Computed values

We ran r2SCAN+D3(BJ) on HfTe$_{6}$TiZr in Cm, no. 8 (+1% [010] uniaxial strain) and found that its unit-cell edge length a is 14.96 Å, its lattice parameter b is 3.946 Å, its c is 9.514 Å, its density is 6.729 g/cm^3, its mean nearest-neighbour (NN) spacing is 2.828 Å and its shortest bond length from Zr to its first coordination sphere is 2.866 Å.
We ran LDA+SOC on CaBe2Ge2-type Co$_{2}$P$_{2}$U and found that its density of states within about 0.2 eV of the Fermi energy is 1.882 states/eV per atom, its maximum spin magnetic moment on a single atom is 0.961 μ_B and its maximum absolute site-resolved orbital moment m$_{orb}$ is 1.637 μ_B.
We ran r²SCAN on CsCl-type lanthanum antimonide and found that its unit-cell edge length a is 3.972 Å, its density is 6.907 g/cm^3 and its mean nearest-neighbour (NN) spacing is 3.440 Å.
We ran r2SCAN+SOC on BC$_{2}$Re$_{2}$Sc$_{2}$ in P1, no. 1 and found that its density of states within about 0.4 eV of the Fermi energy is 0.376 states/eV per atom.
We ran GGA-PBEsol on YMnFeGe2 in I-4m2 (+1.5% biaxial strain in the (001) plane) and found that its density of states within about 0.2 eV of the Fermi energy is 0.443 states/eV per atom, its spin polarization near the Fermi level is -5.03 %, its maximum spin magnetic moment on a single atom is 2.396 μ_B, its E$_{MCA}$ (positive: easy axis, negative: easy plane) is 0.084 meV/atom, its K$_{MCA}$ (> 0 for an easy axis) is 0.839 MJ/m³ and its orbital part of the moment on the most strongly magnetic element is 0.024 μ_B.
We ran r2SCAN+D3(BJ)-ATM on ordered Zr$_{0.5}$Ti$_{0.5}$N in Cm, no. 8 and found that its atomic volume is 10.8 A^3/atom.
We ran HSE on GeLi$_{2}$Se$_{3}$ in Cc, no. 9 and found that its calculated direct gap E$_{g}$,dir is 2.667 eV.
When AlCoCu$_{9}$Ni in P3m1, no. 156 is calculated with r²SCAN (remark: doubtful: it includes the strain energy of another functional's geometry), the heat of formation is 0.01 eV per atom.
When molybdenum disulfide in P6$_{3}$mc, no. 186 (lattice parameters set to VS$_{2}$ values) is calculated with BEEF-vdW, the calculated band gap is 0.00 eV.
We ran TASK on strontium metasilicate in Pm-3m, no. 221 (ε$_{biax}$ = -1.5% in the (001) plane, all other strains zero) and found that its calculated direct gap E$_{g}$,dir is 6.438 eV.
We ran r2SCAN+D3(BJ) on C$_{10}$H$_{10}$O$_{4}$S$_{2}$ in P-1, no. 2 (pressurized to 2 GPa) and found that its atomic volume is 8.9 A^3/atom. Experimentally, C10H10O4S2 (P-1) at ambient pressure has a volume of 10.29 Å³/atom (296 K, diffraction).
We ran rVV10 on BaClPPb in Pmm2, no. 25 and found that its heat of formation is -1.11 eV per atom.